{"formula": "Y4Hf3ZrBi4", "sg": "C2/m", "xc": "HSE06", "theoretical band-gap energy [eV]": 0.00}
{"formula": "Ba2SrRuO6", "sg": "No. 148", "xc": "HSE06", "remark": "not the ground state; doubtful", "theoretical band-gap energy [eV]": 1.21}
{"formula": "cadmium diarsenide", "sg": "No. 98", "case": "-2.25% uniaxial deformation along [110], cell otherwise fixed", "xc": "DD-r2SCANH", "theoretical band-gap energy [eV]": 0.97, "experiment": "unstrained CdAs2 (tetragonal, I4122): band gap = 1.0 eV"}
{"formula": "AcF2I", "sg": "P-3m1", "case": "-2.4% uniaxial strain along [1-100]", "xc": "r2SCAN+D3(BJ)", "theoretical band-gap energy [eV]": 4.75}
{"formula": "pyrochlore Lu2Ti2O7", "sg": "Fd-3m", "case": "+0.5% biaxial strain in the (001) plane", "xc": "HSE06", "theoretical band-gap energy [eV]": 4.30}
{"formula": "AuIn3As2Te2", "sg": "No. 115", "case": "+2.25% shear deformation between [110] and [001]", "xc": "PBEsol", "theoretical band-gap energy [eV]": 0.00}
{"formula": "MgZn3Se3Te", "sg": "No. 25", "case": "lattice fixed to that of CdZn3Se3Te", "xc": "r2SCAN", "theoretical band-gap energy [eV]": 1.68}
{"formula": "ordered Ga0.25Al0.75N", "sg": "No. 38", "xc": "HSE06", "theoretical band-gap energy [eV]": 4.43, "experiment": "Ga0.25Al0.75N (alloy, wurtzite, P63mc): band gap = 5.25 eV (film, 300 K, deep-UV photoluminescence)"}
{"formula": "TaMoAsP", "sg": "Imm2", "xc": "PBEsol", "theoretical band-gap energy [eV]": 0.00}
{"formula": "Sr3Ti2ZrO9", "sg": "P-3m1", "case": "+2.4% biaxial strain in the (0001) plane", "xc": "HSE06", "theoretical band-gap energy [eV]": 3.48}
{"formula": "LiSb3O4Cl2", "sg": "Amm2", "case": "+3% biaxial strain in the (100) plane", "xc": "HSE06", "theoretical band-gap energy [eV]": 2.87}
{"formula": "LiSbS", "sg": "No. 11", "xc": "HSE06", "theoretical band-gap energy [eV]": 0.00}
{"formula": "LuCoH6", "sg": "No. 166", "case": "under biaxial strain of +0.75% in the (0001) plane", "xc": "PBEsol+DMFT", "theoretical band-gap energy [eV]": 1.06}
{"formula": "SrMg5As4", "sg": "No. 164", "xc": "r2SCAN0", "theoretical band-gap energy [eV]": 2.60}
{"formula": "Cu2CdSiS4", "sg": "No. 31", "xc": "HSE06", "theoretical band-gap energy [eV]": 2.33, "experiment": "band gap = 2.45 eV (orthorhombic)"}
{"formula": "SrH2SnO2BrCl", "sg": "No. 8", "xc": "evGW0@r2SCAN", "theoretical band-gap energy [eV]": 4.80}
{"formula": "KAgSe", "sg": "No. 129", "xc": "TASK", "theoretical band-gap energy [eV]": 2.02}
{"formula": "SrAg2Te2", "sg": "No. 69", "xc": "WC", "theoretical band-gap energy [eV]": 0.50}
{"formula": "Cu2HgO4", "sg": "I41/amd", "xc": "B3LYP+SOC", "theoretical band-gap energy [eV]": 2.36}
{"formula": "RaSrMgMoO6", "sg": "F-43m", "xc": "r2SCANh", "theoretical band-gap energy [eV]": 3.29}
{"formula": "calcium iodide", "sg": "No. 166", "xc": "DD-RSH-CAM", "theoretical band-gap energy [eV]": 6.07, "experiment": "CaI2 (P-3m1): band gap = 6.0 eV"}
{"formula": "SrMgPdZn", "sg": "R3m", "xc": "r2SCAN", "theoretical band-gap energy [eV]": 0.00}
{"formula": "V4N2PAs", "sg": "No. 187", "xc": "TM", "theoretical band-gap energy [eV]": 0.00}
{"formula": "SnGe3", "sg": "P-4m2", "case": "-0.5% biaxial strain in the (001) plane", "xc": "MN15-L", "theoretical band-gap energy [eV]": 0.00}